Computed values

LaPtZnAl2 (I4mm); DFT (PBEsol) (remark: without LO-TO splitting); highest zone-center phonon 307 cm-1
C4 Mo2 Si1 Ti1 (No. 156); HSE06 hybrid DFT (remark: without LO-TO splitting); highest zone-center phonon 791 cm-1
Ag1 Br3 Pb1 (No. 6), +2.4% biaxial strain in the (001) plane; r2SCAN meta-GGA (remark: without LO-TO splitting); highest zone-center phonon 151 cm-1
Ga3 In2 P4 Sb1 (No. 160), -0.8% biaxial strain in the (0001) plane; r2SCAN meta-GGA (remark: without LO-TO splitting); highest zone-center phonon 371 cm-1
B19 WIr (No. 51), +1.5% biaxial strain in the (100) plane; HSE06 hybrid DFT (remark: without LO-TO splitting); highest zone-center phonon 180 cm-1
CsBrF2 (R-3m), +0.75% biaxial strain in the (0001) plane; DFT (PBEsol) (remark: without LO-TO splitting); highest zone-center phonon 450 cm-1
HgSnGaF6 (P3); r2SCAN+rVV10 (remark: without LO-TO splitting); highest zone-center phonon 536 cm-1
Al1 W2 (No. 164); DFT-LDA (remark: without LO-TO splitting); highest zone-center phonon 313 cm-1
Hf2 S2 Se4 Sn1 (No. 156); optB88-vdW (remark: without LO-TO splitting); highest zone-center phonon 314 cm-1
ScGa4AlSb6 (P3m1); PET-OMAD-S (machine-learned potential) (remark: without LO-TO splitting); highest zone-center phonon 317 cm-1
Si1 Ti1 Zr1 (No. 129); DFT (PBEsol) (remark: without LO-TO splitting); highest zone-center phonon 357 cm-1
Cl4 Cs1 In1 K2 (No. 10), on the lattice of RbK2InCl4; HSE06 hybrid DFT (remark: without LO-TO splitting); highest zone-center phonon 160 cm-1
diphosphorus pentaselenide (No. 43); r2SCAN meta-GGA (remark: without LO-TO splitting); highest zone-center phonon 399 cm-1
As1 B2 Nb1 Ta2 (No. 38); HSE06 hybrid DFT (remark: doubtful: this method may have relaxed the cell to another structure than the given one; without LO-TO splitting); highest zone-center phonon 593 cm-1
Mg2 Sc1 Zn1 (No. 99); DFT (PBEsol) (remark: without LO-TO splitting); highest zone-center phonon 239 cm-1
Se1 Sn3 Te2 (No. 164); DFT (PBEsol) (remark: without LO-TO splitting); highest zone-center phonon 142 cm-1
Cd1 Na2 S1 Te1 (No. 156), +3.38% shear strain between [1-100] and [0001]; DFT (PBEsol) (remark: without LO-TO splitting); highest zone-center phonon 252 cm-1
ordered Mg₀.₆Hg₀.₄Se (No. 160), on the lattice of Cd3Hg2Se5; r2SCAN meta-GGA (remark: without LO-TO splitting); highest zone-center phonon 294 cm-1
Hf1 Mo2 Pt2 Ti3 (No. 107), -1.2% biaxial strain in the (110) plane; DFT (PBEsol) (remark: without LO-TO splitting); highest zone-center phonon 307 cm-1
Hg1 Pb4 S3 Se2 (No. 107); DFT (PBEsol) (remark: without LO-TO splitting); highest zone-center phonon 195 cm-1
ordered Si₀.₅Ge₀.₅ (No. 186), +1% biaxial strain in the (10-10) plane; GFN1-xTB (tight binding) (remark: without LO-TO splitting); highest zone-center phonon 329 cm-1 [lab value: Si0.5Ge0.5 (diamond-type random alloy, Fd-3m): highest zone-centre phonon 490 cm⁻¹ (film, 300 K, Raman scattering)]
half-Heusler HfPtGe (F-43m); PET-OMAD-S (machine-learned potential) (remark: without LO-TO splitting); highest zone-center phonon 181 cm-1
Ga2 Na2 O1 Se3 (No. 5), +1% uniaxial strain along [010]; r2SCAN meta-GGA (remark: without LO-TO splitting); highest zone-center phonon 625 cm-1
Al2 B3 N5 (No. 44), at 9 GPa; r2SCAN meta-GGA (remark: without LO-TO splitting); highest zone-center phonon 1093 cm-1